Simulation summary

formula & symmetry & case & functional & remark & result & observed \\
\hline
W$_3$GeO$_8$ & Pmmm & - & PET-MAD-S 1.6 (machine-learned potential) & - & frequency of the lowest Γ-point optical mode (negative values denote imaginary frequencies) 60.48 cm⁻¹ & - \\
FeCuCa$_2$O$_4$ & P4/mmm & +1.2% biaxial strain in the (001) plane & RPBE & - & density of electronic states g(E) within roughly 0.2 eV on either side of the Fermi level 0.304 states/eV per atom; DOS spin polarization near E$_F$ -52.59 %; highest spin magnetic moment among all atomic sites 3.028 μB & - \\
rock-salt KCl & Fm$\bar{3}$m & - & GW (G0W0@PBE) & - & calculated VBM–CBM gap 8.12 eV & band gap 8.7 eV \\
Ge$_2$InGaTe$_5$ & R3m & - & DFT (LDA) & without LO-TO splitting & top zone-centre optical mode 197 cm⁻¹ & - \\
NiCl$_2$ & - & free-standing 2D crystal & DFT-r2SCAN & - & frequency of the lowest Γ-point optical mode (negative values denote imaginary frequencies) 170.6 cm⁻¹ & - \\
HFeSe$_2$ & Pnnm & +1% biaxial strain in the (001) plane & DFT-PBE & - & cell volume per atom 14.5 Å^3/atom & - \\
VMoC$_2$ & Pmma & +0.5% biaxial strain in the (010) plane & PET-MAD-S 1.6 (machine-learned potential) & - & total energy per atom referenced to zero strain 1.032 meV per atom; average of the two in-plane principal stresses (tension taken as positive) 3.289 GPa & - \\
CoRuSi$_4$ & R$\bar{3}$m & at 7.5 GPa & DFT-PBEsol & - & cell volume per atom 13.1 Å^3/atom & - \\
MoHfK$_2$O$_6$ & P4/mmm & - & DFT-r2SCAN & - & D$_{calc}$ 5.721 g/cm3; mean nearest-neighbour (NN) spacing 2.126 Å; unit-cell parameter a 4.018 Å; lattice parameter c 8.064 Å; average distance from the Hf site to its 6 nearest neighbors 2.065 Å & - \\
GaCoCa$_2$O$_5$ & Ima2 & - & PBE+U & - & unit-cell parameter a 14.84 Å; cell parameter along the b axis 5.659 Å; lattice parameter c 5.321 Å & - \\
GaAl$_5$P$_6$ & P31m & - & GFN1-xTB (tight binding) & - & cell volume per atom 21.6 Å^3/atom & - \\
Ga$_3$SbS$_4$ & I4/mmm & -3% biaxial strain in the (001) plane & DFT-r2SCAN & - & unit-cell parameter a 5.267 Å; lattice parameter c 10.95 Å; D$_{calc}$ 5.019 g/cm3; mean nearest-neighbour (NN) spacing 2.634 Å; minimum first-shell coordination distance d$_{min}$ of S 2.633 Å; longest S bond length in the first coordination shell 2.786 Å & - \\